DFT results

compound & space group & method & remark & calculated E$_{g}$ [eV] & expt. \\
\hline
Lu$_{2}$Hf$_{2}$O$_{7}$ (lutetium hafnate) & C2/m & DD-RSH-CAM with spin-orbit coupling & - & 7.42 & - \\
NbI$_{2}$Cl$_{2}$ & Immm & HSE06+D3 & - & 1.85 & - \\
ZnCd$_{2}$Te$_{3}$ & Cc & DD-r2SCANH with spin-orbit coupling & - & 1.69 & - \\
V$_{2}$OF$_{5}$ & P1 & HSE06 & - & 2.48 & - \\
Ba3ZnTiWO9 & P63mc & r2SCANh & - & 4.24 & - \\
GaCd$_{2}$CuTe$_{4}$ & I-42m & HSE06 & - & 1.34 & - \\
GaHf$_{4}$C$_{3}$ & P6$_{3}$/mmc & r²SCAN & - & 0.00 & - \\
SnPdZr & F-43m & DD-r2SCANH with spin-orbit coupling & - & 0.70 & - \\
Ti$_{2}$NaN$_{3}$ & P-3m1 & r²SCAN & - & 1.40 & - \\
VBO4 & I-4 & TASK & - & 3.60 & - \\
orthorhombic BeSiN2 & Pna21 & HSE06 & - & 6.51 & - \\
KBaPO$_{4}$ (potassium barium phosphate) & Pnma & HSE06 & - & 6.91 & - \\
Bi8Se3 & R-3m & HSE06 & - & 0.00 & - \\
Cu$_{2}$SrGeSe$_{4}$ & Ama2 & TASK & - & 1.19 & - \\
SnCdSrSe$_{4}$ & Ama2 & an optimally tuned hybrid with spin-orbit coupling & - & 3.00 & SnCdSrSe4 (orthorhombic): band gap 1.54 eV \\
Ni$_{6}$FeTi & P4/mmm & r²SCAN & - & 0.00 & - \\
In$_{2}$SiO$_{5}$ & C2/c & HSE06 & - & 3.52 & - \\
CaHgO2 & R-3m & HSE06 & - & 3.81 & - \\
ZnYPO & R-3m & HSE06 & - & 2.06 & - \\
La$_{3}$Si$_{4}$ & Immm & r²SCAN & - & 0.00 & - \\
Mg$_{2}$BaSe$_{3}$ & Cmcm & G0W0 with spin-orbit coupling & - & 3.52 & - \\
HfTl$_{2}$SeS$_{2}$ & P2$_{1}$/m & HSE06 & - & 1.16 & - \\
AgInSeS & I212121 & HSE06 & - & 1.25 & - \\
In$_{5}$LiO$_{8}$ & F-43m & HSE06 & - & 2.49 & - \\
Zr$_{7}$Sr$_{2}$O$_{16}$ & R-3 & DD-r2SCANH with spin-orbit coupling & - & 6.54 & - \\
SnO$_{2}$ (stannic oxide) & P3$_{1}$21 & HSE06 & - & 3.75 & SnO2 (P42/mnm): band gap 3.6 eV (n-type) \\
GaLiSi$_{2}$O$_{6}$ clinopyroxene & C2/c & an optimally tuned hybrid with spin-orbit coupling & - & 8.33 & - \\
Mg$_{2}$BO$_{3}$F & Pnma & HSE06 & - & 6.54 & - \\
V$_{2}$Ta$_{2}$BaO$_{11}$ & R-3m & HSE06 & - & 4.11 & band gap 2.36 eV (powder, UV-vis diffuse reflectance) \\
CrCu$_{6}$O$_{8}$Br & Fm-3m & r2SCAN+U & - & 0.00 & - \\
Nd$_{2}$Ca$_{3}$Ge$_{4}$ & P2$_{1}$/c & HSE06 & 4f levels left out & 0.34 & - \\
ordered Hf$_{0.375}$Zr$_{0.625}$N & R-3m & r²SCAN & - & 0.00 & - \\